Computed values

Zr2Ba3S7 (P42/mnm, no. 136), on the r2SCAN+rVV10 structure by G0W0 from r2SCAN => calculated min. direct gap 1.97 eV [measured: band gap = 1.28 eV (single crystal, 295 K, photoluminescence peak)]
strontium magnesium fluoride (SrMgF4) (P21, no. 4) by DFT-r2SCAN => enthalpy of formation -4.0 eV/atom
α-manganese sulfide (Fm-3m, no. 225) by vdW-DF3-opt2 => V/N 16 Å³ per atom [measured: volume = 17.82 Å³/atom (diffraction)]
Zn2EuP2 (P-3m1, no. 164) by BLYP => spin magnetic moment μS on the europium atom 6.78 μ_B